With r²SCAN, we obtain for scandium aluminum nitride (Sc2AlN3) [Immm] (+1.5% biaxial strain in the (001) plane) a wavenumber of the lowest-lying optical phonon at the Brillouin zone centre (negative if imaginary) of -142.6 cm-1. With GGA-PBEsol, we obtain for Al3BAs4 [R3m] a harmonic mean of the directional hole effective masses of 0.210 mₑ. Calculations on intermetallic PdAgNiIn [P3m1] with optB86b-vdW yield an electronic density of states near the Fermi level (within about 0.2 eV) of 0.603 states/eV per atom and an average Fermi velocity of 4.712 10⁵ m/s. Calculations on tetragonal W5Si3 with GGA-PBEsol yield an average volume per atom of 14.2 Å^3/atom. Calculations on HfZrO4 [Cmmm] (+2.25% shear strain between [100] and [010]) with SevenNet-l3i5+D3(BJ) (machine-learned potential) (remark: without LO-TO splitting) yield a highest Γ-point phonon frequency of 775 cm-1. With GGA-PBE, we obtain for W3Ta5 [P2/m] an electronic density of states near the Fermi level (within about 0.2 eV) of 0.795 states/eV per atom. Calculations on GeHf2O6 [C222] (-2% biaxial strain in the (100) plane) with GGA-PBE yield an average volume per atom of 22.3 Å^3/atom. With LAK, we obtain for tetragonal SrHfO3 a theoretical band-gap energy of 4.95 eV. When SrHfO3 (cubic perovskite, Pm-3m) is measured, the band gap is 6.1 eV. With MACE-MPA-0 (machine-learned potential), we obtain for intermetallic Ni2In3 [P-3m1] (+1.5% biaxial strain in the (11-20) plane) an average volume per atom of 18.6 Å^3/atom. Experimentally, unstrained Ni2In3 (P-3m1) has a volume of 17.65 Å³/atom (diffraction). With r2SCAN+rVV10, we obtain for tungsten molybdenum telluride (WMo3Te8) [Imm2] (+1% biaxial strain in the (010) plane) (remark: doubtful) an effective mass of electrons of 0.51 mₑ. With PET-OMAD-S (machine-learned potential), we obtain for sodium indium chloride (Na2InCl3) [P-3m1] a K0 of 24 GPa. Calculations on potassium lanthanum tin oxide (KLaSn2O6) [P4/mmm] with GGA-PBEsol yield an effective mass of electrons of 0.21 mₑ. Calculations on In2TeSe [P3m1] with MACE-MPA-0+D3(BJ) (machine-learned potential) yield a stiffness matrix element C44 of 7.26 GPa and a Poisson's ratio (Hill) of 0.286. With r2SCAN+D4, we obtain for aluminum indium arsenide (Al3InAs4) [P-43m] an average volume per atom of 23.9 Å^3/atom. Calculations on a nanosheet of W2S3Se (+1.5% biaxial strain in its plane) with HSE06 (remark: doubtful) yield a CBM depth below vacuum of 3.55 eV. With r²SCAN, we obtain for lutetium indium tantalum oxide (LuInTa2O8) [P2] (+1.5% biaxial strain in the (001) plane) an effective mass of electrons of 1.92 mₑ.